{"formula": "CdVAsO6", "sg": "P-1", "xc": "DFT-PBEsol", "remark": "doubtful", "CBM effective mass [m_e]": 2.74}
{"formula": "Mg2PBr", "sg": "R3m", "case": "(11-20) in-plane biaxial strain of -3%", "xc": "SevenNet-0 (machine-learned potential)", "V/N [Å^3/atom]": 26.5}
{"formula": "B1 lithium chloride", "case": "(001) in-plane biaxial strain of +1%", "xc": "DFT-PBEsol", "calculated E_g [eV]": 6.21, "observed": "unstrained LiCl (Fm-3m): band gap 9.5 eV (approximate, exciton absorption not clearly separated, optical absorption)"}
{"formula": "ordered Ga0.4Al0.6Sb0.2As0.8", "sg": "I-4m2", "xc": "PET-OMat-S (machine-learned potential)", "remark": "without LO-TO splitting", "highest phonon wavenumber at q = 0 (without LO–TO splitting) [cm^-1]": 366}
{"formula": "ordered Hf0.2Ti0.8Se2", "sg": "P-3m1", "case": "biaxially strained by +1.6% in the (0001) plane, cell otherwise fixed", "xc": "PBE+D3(BJ)", "energy difference ΔE with respect to the unstrained lattice [meV atom⁻¹]": 3.952, "average in-plane stress (tensile positive) [GPa]": 2.163}
{"formula": "ordered AlP0.5As0.5", "sg": "R3m", "case": "(0001) in-plane biaxial strain of -1%", "xc": "GFN1-xTB (tight binding)", "energy difference ΔE with respect to the unstrained lattice [meV atom⁻¹]": 2.023, "average in-plane stress (tensile positive) [GPa]": -1.538}
{"formula": "MoReSe3S", "case": "sheet, +2.4% uniaxial strain along a shortest lattice vector", "xc": "DFT-PBEsol", "density of states within about 0.2 eV of the Fermi energy [states/eV per atom]": 0.547, "energy difference ΔE with respect to the unstrained lattice [meV atom⁻¹]": 4.857, "uniaxial stress (tension positive) [N/m]": 1.900}
{"formula": "ordered Na0.5Li0.5FeF3", "sg": "Amm2", "case": "FM state", "xc": "vdW-DF-cx", "E_form [eV per atom]": -2.39}
{"formula": "wurtzite magnesium selenide", "sg": "P63mc", "xc": "PBE+D3(BJ)", "calculated direct band gap [eV]": 2.745, "observed": "MgSe (zinc blende, F-43m): band gap 4.05 eV (300 K)"}
{"formula": "WMoS6", "sg": "Pmma", "xc": "DFT-PBE", "E_form [eV per atom]": -0.09}
{"formula": "ZnZr4GeC2", "sg": "P-6m2", "xc": "DFT-PBE", "E_form [eV per atom]": -0.73}
{"formula": "ordered HfSi0.5Ge0.5O4", "sg": "Pmmm", "xc": "MACE-MPA-0 (machine-learned potential)", "remark": "without LO-TO splitting", "highest phonon wavenumber at q = 0 (without LO–TO splitting) [cm^-1]": 887}
{"formula": "AlBP2", "sg": "P3m1", "case": "biaxially strained by +2% in the (0001) plane, cell otherwise fixed", "xc": "DFT-PBE", "calculated direct band gap [eV]": 0.806}
{"formula": "NaCl-type ytterbium(II) selenide", "case": "(001) in-plane biaxial strain of +1%", "xc": "DFT-HSE06", "remark": "4f levels left out", "calculated E_g [eV]": 2.67, "observed": "unstrained YbSe (Fm-3m): band gap 1.35 eV (lower end of a quoted experimental range)"}
{"formula": "MoBiCrSb3", "sg": "Pm", "case": "under uniaxial strain of +1.2% in the [100] direction", "xc": "DFT-PBEsol", "longest Mo–neighbour distance in the first coordination sphere [Å]": 2.818, "average strain perpendicular to the loading direction [%]": -0.435}
{"formula": "rutile WO2", "sg": "P42/mnm", "xc": "revTPSS", "V/N [Å^3/atom]": 11.2, "observed": "WO2 (P21/c): volume 11.09 Å³/atom (diffraction)"}